Calculated properties

Formula; Symmetry; Case; Method; Remark; Atomic volume [A^3/atom]; experiment
Ta2NbMoP4; P3m1; +1.5% biaxial strain in the (0001) plane; GGA-PBEsol; -; 15.5; -
trigonal ordered In0.5Ga0.5Bi; P3m1; -; GGA-PBEsol; -; 34.8; -
ferroelectric orthorhombic zirconium dioxide; -; -; rigid-ion Morse (force field); -; 11.4; volume 11.28 Å³/atom (diffraction)
trigonal Zr4Al2CN; P-3m1; under biaxial strain of +1.2% in the (0001) plane; GGA-PBEsol; -; 16.8; -
monoclinic TiMoN2O2; C2/m; under biaxial strain of +1% in the (010) plane; PET-OMat-S (machine-learned potential); -; 13.0; -
trigonal YInN2; P-3m1; -; revTPSS; -; 13.7; -
cubic Zr3VN4; Pm-3m; under biaxial strain of +1% in the (001) plane; SevenNet-l3i5 (machine-learned potential); -; 11.9; -
tetragonal CdSnSSe; P4/mmm; -; PET-MAD-S 1.6 (machine-learned potential); -; 23.7; -
orthorhombic Mn2PtPdNi4; Pmmm; -; MACE-MPA-0 (machine-learned potential); -; 12.8; -
monoclinic GaPN2O; Cm; under biaxial strain of +3% in the (001) plane; GGA-PBEsol; -; 12.4; -
tetragonal Ba2TaSnO6; P4/mmm; under biaxial strain of +3% in the (001) plane; GGA-PBEsol; -; 14.6; -
ReAg; Pm-3m; -; GGA-PBE; -; 15.9; -
Sr2TiNbO6; P4/mmm; -0.8% uniaxial strain along [100]; MACE-MPA-0 (machine-learned potential); -; 12.9; -
monoclinic Ag5CuSn2; Pm; -; GGA-PBEsol; -; 17.5; -
beta-Mg3As2; P-3m1; +2% biaxial strain in the (10-10) plane; PBE+D3(BJ); -; 21.6; unstrained Mg3As2 (Pn-3m): volume 22.70 Å³/atom (diffraction)
spinel sodium molybdate; -; +1% uniaxial deformation along [001]; GGA-PBEsol; -; 13.5; unstrained Na2MoO4 (Fd-3m): volume 13.50 Å³/atom (298 K, diffraction)
monoclinic Pd2HgAg; C2/m; under biaxial strain of +2% in the (010) plane; MACE-MPA-0 (machine-learned potential); -; 17.7; -
HfTiO4; Pmmm; -2% biaxial strain in the (001) plane; PET-MAD-S 1.6 (machine-learned potential); -; 11.2; -
monoclinic GaInAl2N4; P2/m; -; MACE-MPA-0 (machine-learned potential); -; 10.0; -
hexagonal ordered CdCl1.5Br0.5; P-6m2; -; GGA-PBEsol; -; 30.1; -
tetragonal La2ScAlO6; P4/mmm; under an applied pressure of 10 GPa; GGA-PBEsol; -; 11.3; -
rutile GeO2; P42/mnm; -1.5% uniaxial strain along [001]; DFT-LDA; -; 9.0; unstrained GeO2 (P42/mnm): volume 9.23 Å³/atom (diffraction)
In3GaAsSb3; Cm; +0.75% uniaxial strain along [100]; PET-OMat-S (machine-learned potential); -; 33.1; -
tetragonal LiFeF4; I4_1/amd; -; GGA-PBE; not the ground state; 11.8; -
trigonal ReSSe; P-3m1; under biaxial strain of +1% in the (0001) plane; PBE+D3(BJ); -; 18.1; -
cubic CsGeBr3; Pm-3m; -; GGA-PBEsol; -; 32.6; -
orthorhombic InAlAsSb; Pmm2; under biaxial strain of -1.5% in the (100) plane; GGA-PBE; -; 28.8; -
monoclinic Li5CuCl6; C2/m; -; PET-MAD-S 1.6 (machine-learned potential); -; 16.8; -
LaOI; P4/nmm; -; PET-OMat-S (machine-learned potential); -; 28.4; volume 26.12 Å³/atom (diffraction)
tetragonal Cd3ZnS2Se2; I4/mmm; -; GGA-PBE; -; 21.3; -
tetragonal Al2MoO6; P4_2/mnm; -; CHGNet 0.3.0 (machine-learned potential); -; 10.0; -
YScInN3; P3m1; -1% uniaxial strain along [0001]; PET-OMAD-S (machine-learned potential); -; 12.6; -